Relaxed structures from a DFT study of interstitial Li in GeSe2 (I-42d)

They can include metastable forms and reference structures, such as a clean host or a free molecule. Learned potentials proposed many of the starting structures, and made any amorphous part.

A periodic cell (Ge16LiSe32, charge -1), relaxed in r2SCAN+rVV10 with forces of up to 0.11 eV/Å left:
49
Lattice="-11.5864 0 0 0 -11.5864 0 -5.7932 -5.7932 9.6418" pbc="T T T"
Ge -11.547 -11.547 0.039
Ge -5.59 -5.824 0.506
Se -9.973 -10.003 1.046
Se -7.512 -7.848 0.98
Se -10.252 -4.175 0.997
Se -3.927 -3.881 1.039
Se -1.53 -1.504 1.063
Se -4.376 -10.188 1.204
Se -1.366 -7.194 1.186
Se -7.104 -1.43 1.197
Li -8.29 -5.612 1.759
Ge -11.442 -8.645 2.314
Ge -5.481 -2.768 2.33
Ge -5.955 -8.833 2.382
Ge -11.676 -2.83 2.379
Se -10.058 -13.015 3.424
Se -12.941 -10.1 3.445
Se -4.384 -7.318 3.43
Se -6.991 -4.272 3.531
Se -10.104 -7.238 3.684
Se -12.959 -4.284 3.717
Se -4.303 -12.909 3.792
Se -7.164 -10.249 3.857
Ge -2.868 -8.697 4.662
Ge -8.619 -2.88 4.657
Ge -14.401 -14.386 4.89
Ge -8.661 -8.732 4.871
Se -13.028 -7.23 5.837
Se -7.258 -13.046 5.933
Se -10.051 -4.322 5.852
Se -4.197 -10.144 5.995
Se -7.209 -7.215 5.987
Se -4.27 -4.292 6.023
Se -12.917 -13.006 6.122
Se -10.169 -10.123 6.064
Ge -14.463 -5.853 7.133
Ge -8.762 -11.664 7.214
Ge -8.616 -5.703 7.157
Ge -14.312 -11.485 7.31
Se -12.929 -16.021 8.229
Se -15.899 -12.977 8.318
Se -7.219 -10.181 8.258
Se -10.053 -7.193 8.291
Se -7.19 -15.891 8.412
Se -15.903 -7.209 8.402
Se -10.096 -13.004 8.541
Se -12.988 -10.196 8.73
Ge -5.798 -11.581 9.508
Ge -11.523 -5.814 9.541

A periodic cell (Ge16LiSe32, atomic moments summing to 0.6 μB), relaxed in r2SCAN+rVV10:
49
Lattice="-11.5864 0 0 0 -11.5864 0 -5.7932 -5.7932 9.6418" pbc="T T T"
Ge -0.06 -0.016 0.025
Se -10.168 -10.115 1.141
Se -1.4 -7.17 1.114
Se -4.393 -4.27 1.097
Se -7.211 -1.381 1.135
Se -4.303 -10.101 1.202
Se -7.221 -7.206 1.174
Se -10.139 -4.285 1.223
Se -1.471 -1.43 1.235
Ge -11.591 -8.643 2.318
Ge -5.771 -8.649 2.394
Ge -5.81 -2.851 2.358
Ge -11.581 -2.833 2.568
Se -10.027 -7.23 3.449
Se -13.388 -4.467 3.409
Se -9.91 -12.789 3.496
Se -4.278 -7.166 3.546
Se -4.375 -13.047 3.619
Se -7.274 -10.109 3.556
Se -12.97 -10.047 3.622
Se -7.24 -4.256 3.611
Ge -8.627 -14.281 4.747
Ge -8.657 -8.663 4.807
Ge -2.91 -8.645 4.779
Li -11.664 -5.743 4.78
Ge -2.965 -2.961 4.796
Se -13.041 -13.067 5.897
Se -4.344 -10.141 5.919
Se -7.226 -7.134 5.921
Se -7.184 -12.971 6.092
Se -10.109 -10.039 6.06
Se -4.397 -4.309 6.119
Se -10.077 -4.133 6.053
Se -13.105 -7.319 6.212
Ge -14.472 -11.603 7.117
Ge -8.647 -11.505 7.238
Ge -8.668 -5.723 7.172
Ge -14.533 -5.734 7.315
Se -13.061 -10.159 8.348
Se -10.146 -7.159 8.327
Se -13.015 -15.879 8.429
Se -7.235 -15.916 8.426
Se -15.93 -12.992 8.352
Se -10.116 -12.961 8.403
Se -7.226 -10.056 8.45
Se -15.931 -7.222 8.496
Ge -11.538 -17.313 9.619
Ge -11.605 -11.557 9.586
Ge -17.303 -11.487 9.597

A periodic cell (Ge16LiSe32, atomic moments summing to 0.6 μB), relaxed in r2SCAN+rVV10 with forces of up to 0.16 eV/Å left:
49
Lattice="-11.5864 0 0 0 -11.5864 0 -5.7932 -5.7932 9.6418" pbc="T T T"
Ge -5.762 -5.767 0.041
Se -4.383 -10.153 1.069
Se -7.22 -1.416 1.148
Se -10.167 -10.127 1.18
Se -7.228 -7.238 1.194
Se -1.435 -7.23 1.184
Se -4.335 -4.235 1.202
Se -1.43 -1.467 1.197
Se -10.132 -4.389 1.261
Ge -5.862 -8.813 2.311
Ge -11.59 -8.692 2.411
Ge -11.546 -2.855 2.425
Ge -5.75 -2.741 2.452
Li -3.146 -5.492 3.067
Se -13.041 -10.174 3.548
Se -10.069 -12.977 3.568
Se -4.298 -12.921 3.615
Se -7.277 -10.194 3.606
Se -10.122 -7.272 3.613
Se -7.211 -4.246 3.57
Se -4.5 -7.46 3.705
Se -12.887 -4.095 3.908
Ge -8.663 -14.426 4.815
Ge -14.472 -8.802 4.84
Ge -8.681 -8.711 4.831
Ge -14.52 -14.293 5.137
Se -4.459 -4.689 5.747
Se -10.137 -10.164 6.023
Se -13.059 -7.303 5.983
Se -7.225 -7.237 5.995
Se -10.088 -4.308 6.01
Se -7.218 -13.018 6.058
Se -12.838 -12.712 6.072
Se -4.314 -10.172 6.104
Ge -14.581 -5.87 7.143
Ge -8.662 -11.558 7.245
Ge -8.653 -5.774 7.19
Ge -14.366 -11.501 7.328
Se -13.103 -15.955 8.275
Se -7.197 -15.954 8.414
Se -15.861 -13.001 8.44
Se -7.2 -10.115 8.434
Se -10.138 -7.212 8.352
Se -10.066 -12.985 8.517
Se -15.885 -7.298 8.519
Se -13.033 -10.044 8.642
Ge -11.632 -5.781 9.504
Ge -17.347 -11.571 9.632
Ge -5.783 -5.826 9.622

A periodic cell (Ge16LiSe32, charge +1), relaxed in HSE06:
49
Lattice="-11.5864 0 0 0 -11.5864 0 -5.7932 -5.7932 9.6418" pbc="T T T"
Ge -5.821 -11.574 0.018
Ge -11.556 -5.799 0.025
Li -2.893 -2.902 0.004
Se -4.354 -10.164 1.202
Se -10.16 -10.116 1.186
Se -7.22 -7.275 1.182
Se -1.433 -7.22 1.201
Se -10.149 -4.303 1.189
Se -7.221 -1.492 1.179
Se -1.398 -1.338 1.343
Se -4.393 -4.466 1.353
Ge -11.588 -8.674 2.404
Ge -5.791 -8.712 2.402
Ge -11.567 -2.903 2.45
Ge -5.803 -2.882 2.449
Se -10.119 -13.041 3.612
Se -4.318 -13.048 3.602
Se -13.021 -10.096 3.621
Se -7.247 -10.127 3.609
Se -10.13 -7.253 3.6
Se -4.357 -7.284 3.612
Se -13.044 -4.319 3.617
Se -7.244 -4.322 3.626
Ge -14.483 -14.479 4.845
Ge -8.694 -14.479 4.818
Ge -8.689 -8.687 4.798
Ge -2.899 -8.69 4.822
Se -7.252 -13.057 6.024
Se -13.036 -13.045 6.037
Se -4.308 -10.156 6.019
Se -10.12 -10.123 6.027
Se -7.249 -7.262 6.026
Se -13.07 -7.235 6.023
Se -10.127 -4.343 6.006
Se -4.339 -4.341 6.024
Ge -14.462 -11.586 7.228
Ge -8.697 -11.601 7.184
Ge -14.501 -5.794 7.224
Ge -8.678 -5.781 7.177
Se -7.124 -10.189 8.289
Se -10.248 -7.186 8.292
Se -13.056 -15.958 8.443
Se -7.282 -15.948 8.443
Se -13.007 -10.155 8.432
Se -15.951 -7.217 8.439
Se -15.898 -13.003 8.463
Se -10.088 -13.008 8.461
Ge -5.788 -17.345 9.618
Ge -11.599 -11.616 9.624

A periodic cell (Ge16LiSe32, net moment 1 μB), relaxed in HSE06:
49
Lattice="-11.5864 0 0 0 -11.5864 0 -5.7932 -5.7932 9.6418" pbc="T T T"
Se -4.381 -10.125 1.105
Se -1.408 -7.355 1.066
Se -7.194 -7.2 1.123
Se -10.175 -4.394 1.141
Se -4.382 -4.248 1.064
Se -1.403 -1.468 1.108
Se -10.154 -10.166 1.2
Se -7.222 -1.446 1.202
Ge -5.82 -8.703 2.31
Ge -11.549 -2.877 2.321
Li -2.875 -5.79 2.428
Ge -11.572 -8.73 2.498
Ge -5.797 -2.874 2.513
Se -4.147 -12.913 3.49
Se -13.224 -10.232 3.491
Se -10.006 -7.146 3.504
Se -7.409 -4.441 3.495
Se -10.116 -13.072 3.556
Se -7.255 -10.083 3.555
Se -4.464 -7.324 3.705
Se -12.904 -4.243 3.724
Ge -14.471 -14.376 4.807
Ge -2.923 -8.784 4.803
Ge -8.671 -8.613 4.765
Ge -8.71 -2.965 4.763
Se -7.247 -13.06 5.893
Se -10.111 -10.124 5.897
Se -13.059 -7.261 5.888
Se -4.317 -4.344 5.884
Se -13.025 -13.048 6.104
Se -4.359 -10.132 6.092
Se -7.247 -7.268 6.079
Se -10.131 -4.311 6.081
Ge -8.682 -11.599 7.078
Ge -14.483 -5.802 7.115
Ge -14.478 -11.576 7.235
Ge -8.688 -5.789 7.218
Se -13.042 -15.976 8.335
Se -10.124 -13.013 8.303
Se -7.263 -10.182 8.335
Se -15.929 -7.221 8.316
Se -7.227 -15.959 8.412
Se -15.913 -13.018 8.428
Se -13.031 -10.136 8.416
Se -10.143 -7.211 8.416
Ge -11.54 -11.578 9.543
Ge -5.827 -11.596 9.562
Ge -17.334 -5.789 9.585
Ge -11.63 -5.812 9.6

A periodic cell (Ge16LiSe32, charge -1), relaxed in HSE06:
49
Lattice="-11.5864 0 0 0 -11.5864 0 -5.7932 -5.7932 9.6418" pbc="T T T"
Se -4.414 -10.131 1.04
Se -7.152 -7.204 1.046
Se -1.364 -1.471 1.027
Se -1.403 -7.38 1.139
Se -10.211 -4.393 1.07
Se -4.405 -4.213 1.184
Se -10.164 -10.127 1.28
Se -7.223 -1.474 1.273
Ge -5.82 -8.708 2.275
Ge -11.547 -2.873 2.285
Li -2.875 -5.792 2.453
Ge -11.569 -8.713 2.722
Ge -5.838 -2.872 2.761
Se -3.995 -12.768 3.414
Se -13.371 -10.39 3.424
Se -9.803 -6.949 3.424
Se -7.618 -4.65 3.445
Se -10.106 -13.118 3.557
Se -7.263 -10.04 3.556
Se -4.461 -7.371 3.694
Se -12.902 -4.196 3.715
Ge -8.629 -8.493 4.74
Ge -8.766 -3.094 4.747
Ge -14.438 -14.272 4.779
Ge -2.95 -8.889 4.767
Se -7.274 -13.126 5.789
Se -10.081 -10.072 5.805
Se -13.067 -7.303 5.77
Se -4.289 -4.308 5.79
Se -13.001 -13.054 6.192
Se -4.372 -10.129 6.17
Se -7.217 -7.272 6.182
Se -10.171 -4.305 6.201
Ge -8.676 -11.6 6.976
Ge -14.471 -5.809 7.016
Ge -14.472 -11.576 7.288
Ge -8.69 -5.793 7.275
Se -13.032 -16.031 8.29
Se -10.128 -12.948 8.256
Se -7.252 -10.225 8.273
Se -15.929 -7.163 8.264
Se -7.241 -15.937 8.457
Se -15.911 -13.036 8.46
Se -13.039 -10.108 8.459
Se -10.132 -7.239 8.461
Ge -17.283 -17.31 9.605
Ge -5.879 -11.648 9.571
Ge -11.487 -11.506 9.569
Ge -11.675 -5.874 9.619

A periodic cell (Ge16LiSe32, charge +1), relaxed in DD-RSH-CAM with forces of up to 0.10 eV/Å left:
49
Lattice="-11.5864 0 0 0 -11.5864 0 -5.7932 -5.7932 9.6418" pbc="T T T"
Ge -5.819 -11.574 0.015
Ge -11.554 -5.798 0.021
Li -2.894 -2.902 0.007
Se -4.361 -10.163 1.2
Se -10.17 -10.114 1.184
Se -7.213 -7.277 1.179
Se -1.424 -7.22 1.196
Se -10.155 -4.303 1.19
Se -7.215 -1.492 1.177
Se -1.392 -1.336 1.346
Se -4.401 -4.469 1.361
Ge -11.591 -8.675 2.406
Ge -5.789 -8.71 2.403
Ge -11.568 -2.903 2.452
Ge -5.805 -2.881 2.452
Se -4.316 -13.055 3.603
Se -10.12 -13.04 3.609
Se -13.02 -10.096 3.623
Se -7.246 -10.122 3.606
Se -10.131 -7.258 3.597
Se -4.357 -7.284 3.613
Se -13.045 -4.315 3.617
Se -7.243 -4.322 3.624
Ge -14.481 -14.479 4.847
Ge -8.689 -8.687 4.794
Ge -2.899 -8.689 4.818
Ge -8.693 -2.891 4.808
Se -7.268 -13.059 6.028
Se -13.043 -13.044 6.039
Se -4.301 -10.155 6.015
Se -10.112 -10.121 6.025
Se -7.257 -7.262 6.026
Se -13.078 -7.237 6.024
Se -10.108 -4.341 6.007
Se -4.335 -4.341 6.024
Ge -14.464 -11.584 7.231
Ge -8.7 -11.599 7.189
Ge -14.502 -5.793 7.224
Ge -8.675 -5.783 7.185
Se -7.121 -10.193 8.287
Se -10.252 -7.185 8.29
Se -13.059 -15.964 8.445
Se -7.282 -15.946 8.444
Se -13.008 -10.162 8.436
Se -15.949 -7.211 8.443
Se -15.894 -13.002 8.464
Se -10.088 -13.01 8.462
Ge -5.79 -17.345 9.617
Ge -11.596 -11.617 9.624

A periodic cell (Ge16LiSe32, net moment 1 μB), relaxed in DD-RSH-CAM:
49
Lattice="-11.5864 0 0 0 -11.5864 0 -5.7932 -5.7932 9.6418" pbc="T T T"
Se -4.392 -10.124 1.106
Se -1.402 -7.351 1.069
Se -7.187 -7.2 1.121
Se -10.185 -4.394 1.141
Se -4.392 -4.254 1.071
Se -1.394 -1.468 1.107
Se -10.167 -10.165 1.202
Se -7.208 -1.448 1.201
Ge -5.821 -8.7 2.314
Ge -11.549 -2.878 2.324
Li -2.877 -5.792 2.425
Ge -11.574 -8.727 2.501
Ge -5.794 -2.873 2.52
Se -4.145 -12.913 3.49
Se -13.221 -10.231 3.489
Se -10.008 -7.151 3.504
Se -7.406 -4.44 3.494
Se -10.118 -13.073 3.556
Se -7.253 -10.083 3.555
Se -4.458 -7.325 3.701
Se -12.91 -4.244 3.717
Ge -14.469 -14.376 4.802
Ge -2.923 -8.785 4.798
Ge -8.668 -8.613 4.761
Ge -8.71 -2.966 4.756
Se -7.259 -13.061 5.893
Se -10.1 -10.123 5.898
Se -13.07 -7.261 5.889
Se -4.307 -4.343 5.885
Se -13.034 -13.048 6.105
Se -4.352 -10.13 6.091
Se -7.256 -7.266 6.08
Se -10.122 -4.312 6.078
Ge -8.681 -11.598 7.085
Ge -14.483 -5.801 7.121
Ge -14.479 -11.575 7.238
Ge -8.689 -5.787 7.223
Se -13.041 -15.976 8.337
Se -10.123 -13.011 8.307
Se -7.261 -10.183 8.339
Se -15.929 -7.219 8.316
Se -7.228 -15.956 8.415
Se -15.912 -13.02 8.425
Se -13.031 -10.136 8.415
Se -10.141 -7.212 8.415
Ge -11.542 -11.576 9.539
Ge -5.824 -11.599 9.557
Ge -17.335 -5.788 9.581
Ge -11.627 -5.812 9.594

A periodic cell (Ge16LiSe32, charge -1), relaxed in DD-RSH-CAM:
49
Lattice="-11.5864 0 0 0 -11.5864 0 -5.7932 -5.7932 9.6418" pbc="T T T"
Se -4.422 -10.131 1.045
Se -7.145 -7.205 1.045
Se -1.359 -1.472 1.028
Se -1.398 -7.372 1.14
Se -10.219 -4.394 1.073
Se -4.412 -4.222 1.188
Se -10.175 -10.128 1.281
Se -7.213 -1.474 1.268
Ge -5.821 -8.706 2.279
Ge -11.547 -2.873 2.287
Li -2.877 -5.794 2.452
Ge -11.571 -8.711 2.72
Ge -5.837 -2.87 2.76
Se -3.994 -12.774 3.416
Se -13.369 -10.384 3.424
Se -9.805 -6.956 3.428
Se -7.616 -4.645 3.443
Se -10.108 -13.121 3.558
Se -7.259 -10.041 3.557
Se -4.456 -7.373 3.69
Se -12.907 -4.197 3.709
Ge -8.625 -8.495 4.737
Ge -8.766 -3.094 4.744
Ge -14.435 -14.274 4.778
Ge -2.95 -8.888 4.766
Se -7.283 -13.126 5.791
Se -10.073 -10.071 5.806
Se -13.075 -7.302 5.773
Se -4.282 -4.306 5.791
Se -13.009 -13.054 6.194
Se -4.366 -10.128 6.17
Se -7.226 -7.271 6.183
Se -10.165 -4.305 6.199
Ge -8.676 -11.6 6.981
Ge -14.471 -5.807 7.019
Ge -14.473 -11.575 7.291
Ge -8.691 -5.791 7.279
Se -13.03 -16.033 8.29
Se -10.128 -12.946 8.258
Se -7.249 -10.228 8.274
Se -15.929 -7.159 8.265
Se -7.241 -15.938 8.457
Se -15.91 -13.038 8.456
Se -13.039 -10.107 8.456
Se -10.131 -7.239 8.459
Ge -17.286 -17.311 9.603
Ge -5.874 -11.65 9.566
Ge -11.491 -11.505 9.564
Ge -11.671 -5.873 9.615
